NaInO2 (R-3m), at 20 GPa by PBE → volume 11 Å³/atom
H2KLiSe2 (P-4m2) by RPBE+D3 → mean electron effective mass 0.39 m_e
Pb6S3SeTe2 (C2/m), (100) biaxial strain, ε = -1% by PBE → volume 30 Å³/atom
hexagonal GeSb4Te7 (P-3m1) by LDA (remark: doubtful: it includes the strain energy of another functional's geometry) → formation energy -0.1 eV/atom; vs experiment: formation enthalpy -135.32 kJ/mol, or -0.11687 eV/atom (layered tetradymite-like, 298 K, silver-saturated, extrapolated from 455-505 K, EMF of galvanic cells)
MgSe4Zn3 (Pmm2) by LAK → calculated smallest direct gap 2.437 eV
half-Heusler MnPtSb by LDA (remark: without LO-TO splitting) → highest zone-center phonon frequency 182 cm-1
NbS4V (Cmmm) by PBE → formation energy -0.8 eV/atom
Al7Ni (Cmmm) by PBE → volume 15 Å³/atom
P2Zn3 (Pn-3m) by PBE+D3 → volume 18 Å³/atom; vs experiment: P2Zn3 (P42/nmc): volume 18.59 Å³/atom (diffraction)
C3Ge2Si5 (I-4m2), +3.6% axial strain along [001] at fixed cross-section by PBE → density of states within about 0.2 eV of the Fermi level 0.236 states/eV per atom, uniaxial stress, positive in tension 7.766 GPa
zinc-blende CGe, +3.6% axial strain along [111] at fixed cross-section by GFN1-xTB (tight binding) → energy relative to the unstrained cell 15.83 meV/atom, uniaxial stress, positive in tension 10.93 GPa
PtPdSi (F-43m), +3% uniaxial strain along [001] by PBE → calculated band gap 0.0 eV
Mo4SSe7 (Pm), +3% biaxial strain in the (001) plane, other dimensions held by GFN1-xTB (tight binding) (remark: doubtful: it relaxed to a cell whose proportions differ from the given one's by over 8%) → hole mass (harmonic mean over directions) 1.305 m_e, energy relative to the unstrained cell 17.20 meV/atom, mean in-plane stress, positive in tension 4.351 GPa
CuTe, two-dimensional (2D) nanosheet by PET-OMat-S (machine-learned potential) (remark: without LO-TO splitting) → highest zone-center phonon frequency 194 cm-1
Hf2Se6Zr (Immm) by PBE → formation energy -1.0 eV/atom
CrInNa2O4 (C2/m), (001) biaxial strain, ε = -1.5% by MACE-MPA-0 (machine-learned potential) → energy relative to the unstrained cell 3.686 meV/atom, mean in-plane stress, positive in tension -3.388 GPa
SbScSe3 (Immm), at p = 4 GPa by PBE → calculated band gap 0.0 eV
rutile GeO2 (P42/mnm) by r2SCAN → calculated band gap 2.3 eV; vs experiment: band gap 4.68 eV (rutile, 10 K, optical absorption)
B3Ga3N5P (P-6m2) by rev-vdW-DF2 → volume 14 Å³/atom
CdMgS4Zn2 (P3m1) by PBE+D3(BJ) → volume 22 Å³/atom
O6RbV2Y (P4/mmm) by PBEsol (remark: doubtful: it includes the strain energy of another functional's geometry) → formation energy -2.6 eV/atom
Al3In3N5P (P3m1), (0001) biaxial strain, ε = +1.5% by r2SCAN → lattice constant a 3.492 Å, lattice constant c 16.73 Å, density 4.949 g/cm³, mean distance to the nearest neighbour 2.012 Å, shortest distance from N to its first shell of neighbours 1.861 Å, longest distance from N to its first shell of neighbours 2.196 Å
Li3Ga (Fm-3m) by PBEsol → density 2.425 g/cm³, mean distance to the nearest neighbour 2.721 Å, lattice constant a 6.283 Å, mean distance from the Li site to its 8 nearest neighbours 2.721 Å
CuOSSb (R3m), at p = 8 GPa by SevenNet-0 (machine-learned potential) → lowest optical phonon at the zone centre (negative if imaginary) 63.04 cm⁻¹